1. ScAlO3 (R3c), at p = 7.5 GPa: PBE0 computed lowest direct band-gap energy E_dir 7.729 eV
2. BaCaCu4O4 (I-4m2): revPBE computed lowest direct band-gap energy E_dir 1.699 eV
3. Al2PAs (R3m), +1.2% isotropic strain within the (0001) plane: PBE+D3(BJ) computed lowest direct band-gap energy E_dir 2.079 eV
4. Cs2TeCl3I3 (R3m): PBEsol computed lowest direct band-gap energy E_dir 2.044 eV
5. β-Si3N4 (P63/m): LDA computed lowest direct band-gap energy E_dir 4.315 eV; vs expt.: Si3N4 (c (cubic), Fd-3m): band gap = 4.8 eV
6. GeSi2N4 (Cc), -2.25% biaxial (001) strain at constant perpendicular cell length: PBE+D3(BJ) computed lowest direct band-gap energy E_dir 3.866 eV
7. GeSiO4 (Cmmm), -1% biaxial strain in the (001) plane: GW (G0W0 from PBE) computed lowest direct band-gap energy E_dir 5.724 eV
8. zincblende SiC: HSE06@PBE computed lowest direct band-gap energy E_dir 5.786 eV; vs expt.: smallest direct gap = 6.0 eV (3C, 298 K)
9. Bi2Se3, sheet: HSE06@PBE computed lowest direct band-gap energy E_dir 1.758 eV
10. KLuS2 (R-3m): HSE06@PBE computed lowest direct band-gap energy E_dir 4.346 eV
11. GeSi3O8 (P3): LDA computed lowest direct band-gap energy E_dir 4.729 eV
12. SnSiO4 (Cmmm), +2.4% biaxial (010) strain at constant perpendicular cell length: HSEsol computed lowest direct band-gap energy E_dir 3.263 eV
13. MgGe2TeO6 (Fm-3m): HSE06 computed lowest direct band-gap energy E_dir 3.430 eV
14. GaAl3PSbAs2 (Amm2): LDA computed lowest direct band-gap energy E_dir 0.561 eV
15. In4BSc3N8 (P3m1): LDA computed lowest direct band-gap energy E_dir 0.563 eV
16. MgSnZn2O4 (P-42m): PBE computed lowest direct band-gap energy E_dir 0.983 eV
17. rutile GeO2 (P42/mnm), at 12 GPa: GW (G0W0 from PBE) computed lowest direct band-gap energy E_dir 4.426 eV; vs expt.: GeO2 (rutile, P42/mnm) at ambient pressure: band gap = 4.6 eV (single crystal, spectroscopic ellipsometry)
18. HfZrSiGeO8 (Cm): r2SCAN computed lowest direct band-gap energy E_dir 4.305 eV
19. CdSnO2 (Cmc21): HSE06@PBE computed lowest direct band-gap energy E_dir 1.825 eV
20. ZnSiN2 (R-3m), [0001], [11-20] shear strain component = +1.8%: PBEsol computed lowest direct band-gap energy E_dir 2.559 eV
21. Zn2SSe (P3m1): PBE0@PBE computed lowest direct band-gap energy E_dir 3.057 eV
22. In3GaSe4 (P3m1): PBEsol+D3(BJ) computed lowest direct band-gap energy E_dir 0.269 eV
23. Sb2Te3, sheet: PBEsol+D3 computed lowest direct band-gap energy E_dir 0.761 eV
24. fluorite CdF2 (Fm-3m), at 1.5 GPa: PBEsol computed lowest direct band-gap energy E_dir 3.420 eV; vs expt.: CdF2 (Fm-3m) at ambient pressure: smallest direct gap = 8.7 eV
25. Zn5STe4 (R3m): PBE computed lowest direct band-gap energy E_dir 0.441 eV
26. KBe2BO3F2 (R32), C2 starting geometry: PBEsol computed lowest direct band-gap energy E_dir 6.233 eV; vs expt.: optical gap = 8.43 eV (UV absorption edge)
27. SiGe3 (P-4m2): HSE06 computed lowest direct band-gap energy E_dir 1.224 eV
28. Bi3AsSe6, sheet, +4.8% uniaxial strain along a shortest lattice vector, other dimensions held: PBE computed lowest direct band-gap energy E_dir 0.963 eV
29. 3R-MoSe2: GW (G0W0 from PBEsol) computed lowest direct band-gap energy E_dir 1.981 eV; vs expt.: MoSe2 (2H, P63/mmc): smallest direct gap = 1.69 eV (single crystal, 77 K, A exciton series limit, E perpendicular to c, exciton absorption series)
30. ZnO (P42/mnm): HSE06@PBE computed lowest direct band-gap energy E_dir 2.564 eV; vs expt.: ZnO (P63mc): band gap = 3.35 eV (300 K)
31. InGaAl2N4 (I-42m), [100], [001] shear strain component = +4.5%: HSE06@PBE computed lowest direct band-gap energy E_dir 2.867 eV
32. TaNbSe5 (Cm), +3% strain applied along the [001] axis: HSE06@PBE computed lowest direct band-gap energy E_dir 1.295 eV